formula; symmetry; system; theory; remark; result; expt.
K3Ag2AuAs2; C2/m, monoclinic; +2.4% biaxial strain parallel to (001); r2SCAN; -; "lattice constant a 10.80 Å; lattice constant b 6.078 Å; lattice constant c 7.911 Å; density 4.969 g/cm³; mean distance to the nearest neighbour 2.881 Å; shortest distance from As to its first shell of neighbours 2.512 Å"; -
Na8Mo2N4SO3; P1, triclinic; -; r2SCAN; -; "lattice constant a 6.141 Å; lattice constant b 6.161 Å; lattice constant c 8.711 Å; density 2.942 g/cm³; mean distance to the nearest neighbour 2.085 Å; shortest distance from O to its first shell of neighbours 1.864 Å"; -
Fe5Al3; Cmmm; +0.75% uniaxial strain along [001]; PBEsol; -; "lattice constant a 5.601 Å; lattice constant b 7.970 Å; lattice constant c 4.006 Å; density 6.690 g/cm³; mean distance to the nearest neighbour 2.421 Å; shortest distance from Fe to its first shell of neighbours 2.411 Å"; -
ordered Cd0.5Zn0.5Te; R3m, rhombohedral; -; PBEsol; -; "lattice constant a 4.421 Å; lattice constant c 21.80 Å; density 5.845 g/cm³; mean distance to the nearest neighbour 2.670 Å; shortest distance from Cd to its first shell of neighbours 2.764 Å; longest distance from Cd to its first shell of neighbours 2.789 Å"; -
In2CN2O2; P6_3/mmc, hexagonal; -; r2SCAN; -; "lattice constant a 3.500 Å; lattice constant c 16.55 Å; density 5.707 g/cm³; mean distance to the nearest neighbour 1.735 Å"; -
Hf3RuRh2; P4/mmm, tetragonal; 4 GPa; r2SCAN; -; "lattice constant a 3.243 Å; lattice constant c 9.509 Å; density 13.98 g/cm³; mean distance to the nearest neighbour 2.784 Å; shortest distance from Ru to its first shell of neighbours 2.787 Å; longest distance from Ru to its first shell of neighbours 2.787 Å"; -
LiHg2TlS4; I-42m, tetragonal; -; PBEsol; -; "lattice constant a 5.806 Å; lattice constant c 11.57 Å; density 6.305 g/cm³; mean distance to the nearest neighbour 2.466 Å"; -
Ag2InSbSe4; I-4m2, tetragonal; -; r2SCAN; -; "lattice constant a 5.656 Å; lattice constant c 11.55 Å; density 6.908 g/cm³; mean distance to the nearest neighbour 2.814 Å; shortest distance from Ag to its first shell of neighbours 2.828 Å; longest distance from Ag to its first shell of neighbours 2.984 Å"; -
Rb2AgAuH6; I4/mmm, tetragonal; -; PBEsol; -; "lattice constant a 5.813 Å; lattice constant c 8.934 Å; density 5.301 g/cm³; mean distance to the nearest neighbour 1.935 Å"; -
ordered Ga0.8Al0.2Sb; Cm, monoclinic; uniaxially strained by +0.75% along [0001]; r2SCAN; -; "lattice constant a 7.520 Å; lattice constant b 4.341 Å; lattice constant c 18.02 Å; density 5.213 g/cm³; mean distance to the nearest neighbour 2.662 Å; shortest distance from Ga to its first shell of neighbours 2.661 Å"; -
Hf3TiTa4Si4; Amm2, orthorhombic; uniaxially strained by -1% along [010]; r2SCAN; -; "lattice constant a 5.385 Å; lattice constant b 5.330 Å; lattice constant c 14.48 Å; density 11.34 g/cm³; mean distance to the nearest neighbour 2.692 Å; shortest distance from Hf to its first shell of neighbours 2.698 Å"; -
Co5PtCu; I4mm; -; PBEsol; -; "lattice constant a 2.577 Å; lattice constant c 23.92 Å; density 11.57 g/cm³; mean distance to the nearest neighbour 2.453 Å; shortest distance from Pt to its first shell of neighbours 2.577 Å; longest distance from Pt to its first shell of neighbours 2.647 Å"; -
PdCu3Au; Cm, monoclinic; 4 GPa; r2SCAN; -; "lattice constant a 8.196 Å; lattice constant b 3.797 Å; lattice constant c 5.794 Å; density 12.44 g/cm³; mean distance to the nearest neighbour 2.576 Å; shortest distance from Au to its first shell of neighbours 2.588 Å"; -
PbCu3S2Se2; Fmm2, orthorhombic; -; r2SCAN; -; "lattice constant a 7.839 Å; lattice constant b 7.863 Å; lattice constant c 11.13 Å; density 6.001 g/cm³; mean distance to the nearest neighbour 2.343 Å"; -
TiSn3S4Se4; Pm, monoclinic; uniaxially strained by +3% along [010]; r2SCAN+rVV10; -; "lattice constant a 6.399 Å; lattice constant b 3.792 Å; lattice constant c 12.07 Å; density 4.806 g/cm³; mean distance to the nearest neighbour 2.571 Å; shortest distance from Ti to its first shell of neighbours 2.411 Å"; -
Pt7Ni3; C2/m, monoclinic; FM state; r2SCAN; -; "lattice constant a 13.85 Å; lattice constant b 3.859 Å; lattice constant c 5.405 Å; density 18.12 g/cm³; mean distance to the nearest neighbour 2.646 Å; β of the conventional cell 102.0 °"; -
N; C2/m; at 1 GPa; HSE06+D3; doubtful: the cell may not be fully relaxed; lattice constant a 5.626 Å; -
UPt2In; I4/mmm; +3% biaxial strain in the (001) plane; PBEsol; -; "lattice constant a 4.903 Å; lattice constant c 6.519 Å; density 15.75 g/cm³; mean distance to the nearest neighbour 2.944 Å; shortest distance from U to its first shell of neighbours 2.944 Å; longest distance from U to its first shell of neighbours 2.944 Å"; -
gray As; R-3m, rhombohedral; uniaxially strained by +1% along [1-100]; r2SCAN+D3(BJ); -; "lattice constant a 3.781 Å; lattice constant c 10.57 Å; density 5.744 g/cm³; mean distance to the nearest neighbour 2.511 Å; shortest distance from As to its first shell of neighbours 2.511 Å; longest distance from As to its first shell of neighbours 2.527 Å"; "unstrained As (R-3m): a = 3.76, c = 10.555 Å (powder, 298 K); unstrained As (grey, R-3m): density 5.73 g/cm³ (293 K)"
InGaAlSb3; Cm, monoclinic; uniaxially strained by -1.5% along [001]; HSE06; -; "lattice constant a 14.74 Å; lattice constant b 4.462 Å; lattice constant c 6.192 Å; density 5.181 g/cm³; mean distance to the nearest neighbour 2.683 Å; shortest distance from Sb to its first shell of neighbours 2.655 Å"; -
C6H8O2; C2/c, monoclinic; -; r2SCAN+D3(BJ); -; "lattice constant a 19.50 Å; density 1.330 g/cm³; mean distance to the nearest neighbour 1.097 Å; β of the conventional cell 101.2 °; shortest distance from H to its first shell of neighbours 1.013 Å; longest distance from H to its first shell of neighbours 1.093 Å"; a = 20.01, b = 4.02, c = 15.82 Å (X-ray rotation and precession photographs, on the paper's own axes)
Pt5Se6Te4; P-3m1; +0.75% uniaxial strain along [1-100]; r2SCAN+D3(BJ); -; "lattice constant a 3.890 Å; lattice constant c 25.51 Å; density 9.779 g/cm³; mean distance to the nearest neighbour 2.589 Å; shortest distance from Se to its first shell of neighbours 2.546 Å; longest distance from Se to its first shell of neighbours 2.585 Å"; -
tetragonal YNbO4; I41/a; +1% biaxial strain in the (001) plane; r2SCAN; -; "lattice constant a 5.251 Å; lattice constant c 10.91 Å; density 5.427 g/cm³; mean distance to the nearest neighbour 1.959 Å; shortest distance from O to its first shell of neighbours 1.878 Å; longest distance from O to its first shell of neighbours 1.878 Å"; "unstrained YNbO4 (fergusonite, tetragonal, I41/a): density 5.7 g/cm³ (natural mineral); unstrained YNbO4 (scheelite, I41/a): a = 5.16, c = 10.91 Å"
Zr2TiPt4Si4; Immm; +1.2% uniaxial strain along [010]; r2SCAN; -; "lattice constant a 4.009 Å; lattice constant b 6.855 Å; lattice constant c 12.90 Å; density 10.52 g/cm³; mean distance to the nearest neighbour 2.499 Å; shortest distance from Si to its first shell of neighbours 2.356 Å"; -